Calculated properties

Within LDA, YScAl₂O₆ (P3̄m1) is found to have a calculated smallest direct gap of 4.200 eV. Within MACE-MPA-0 (machine-learned potential), RuB₄ (Pnnm) (pressure: 8 GPa) is found to have a volume of 8 Å^3/atom. rhombohedral Bi₂Se₃ (R3̄m) was studied in optB88-vdW, where its lowest optical phonon frequency at Γ (imaginary shown as negative) equals 40.58 1/cm. Within r2SCAN, Sr₂Pd₂In (C2/c) is found to have an enthalpy of formation of -0.7 eV per atom. Within PBEsol, Ag2AlGaTe4 (I-4) is found to have a Voigt–Reuss–Hill shear modulus of 15.68 GPa, a Hill-averaged Young's modulus of 42.75 GPa, a C11 of 67.91 GPa, a C12 of 47.44 GPa and a C13 of 44.72 GPa. KBiO2 (R-3m) was studied in revPBE+D3(BJ), where its effective mass of electrons equals 0.35 m₀. Within PBE, Mn₂SeTe (P4̄m2) (remark: not the ground state) is found to have a ⟨v_F⟩ of 1.669 10⁵ m/s and a maximum site-projected spin moment of 4.319 μB. ZrTaCo₆Al₄ (Pmm2) was studied in PBE, where its crystallographic density D_x equals 7.790 g/cm³, its mean distance to the closest neighbouring atom equals 2.543 Å, its lattice parameter a equals 3.006 Å, its lattice parameter b equals 5.885 Å, its unit cell dimension c equals 8.839 Å and its average of the 14 shortest interatomic distances from the Zr site equals 2.780 Å. Within rVV10, GeBi2Te4 (R3m) (+3% biaxial strain in the (0001) plane) is found to have an out-of-plane strain normal to (0001) of -3.179 %. Within PBEsol, Ba₂Zr₇O₁₆ (R3̄) is found to have a calculated band-gap energy of 3.8 eV. Within HSEsol, Ga3PAs2 (P3m1) is found to have a calculated band-gap energy of 1.7 eV. CeRu₂Si₂ (I4/mmm) (biaxially strained by -1% in the (100) plane) was studied in PBEsol, where its volume equals 16 Å^3/atom. In experiments on unstrained CeRu2Si2 (I4/mmm), the volume is 17.15 Å³/atom (diffraction).